How well do first-principles methods describe C3H10I3NO3Pb (C2)?

Volume. Calculations give 15.18 Å³/atom with r2SCAN+rVV10. Measurements give 15.68 Å³/atom (293 K, diffraction).